DFT results

| Formula | Symmetry | System | Theory | Result | experimental value |
|---|---|---|---|---|---|
| Ge2La2Sn | P4/mbm, #127 | - | r²SCAN | a-axis length 7.679 Å; c-axis lattice parameter 4.501 Å | - |
| CdTe2Zn | P-4m2, #115 | - | r²SCAN | a-axis length 4.468 Å; c-axis lattice parameter 12.75 Å | - |
| Pd2W | Immm, #71 | - | r²SCAN | a-axis length 2.753 Å; lattice constant b 3.938 Å; c-axis lattice parameter 8.206 Å | - |
| stannite Cu2ZnGeSe4 | I-42m | Rh substituting for Ge, 1 in 4 | r²SCAN | a-axis length 5.591 Å; c-axis lattice parameter 11.08 Å; average distance from the dopant site to its 4 nearest neighbors 2.386 Å; per-atom volume change ΔV/V_0 -0.514 % | - |
| GeSe2 | I-42d | - | r²SCAN | a-axis length 5.948 Å; c-axis lattice parameter 9.543 Å | a = 5.731, c = 9.691 Å (powder X-ray diffraction) |
| Mg5TiIr6 | - | (001) film, about 13 Å thick ({110} on the underlying cubic axes) | GGA-PBEsol | a-axis length 4.340 Å; lattice constant b 6.190 Å; average nearest-neighbor distance 2.608 Å; thickness between the outermost atoms 11.49 Å | - |
| Fe4Mn | P-1, #2 | - | GGA-PBEsol | a-axis length 2.396 Å; lattice constant b 3.944 Å; c-axis lattice parameter 6.079 Å; theoretical density 8.587 g cm⁻³; average nearest-neighbor distance 2.396 Å; mean nearest-neighbour (NN) distance of iron for a coordination number of 8 2.410 Å | - |
| F2O2U | - | two-dimensional crystal | GGA-PBEsol | a-axis length 4.191 Å; average nearest-neighbor distance 2.021 Å; thickness between the outermost atoms 3.510 Å; mean nearest-neighbour (NN) distance of uranium for a coordination number of 2 1.755 Å | - |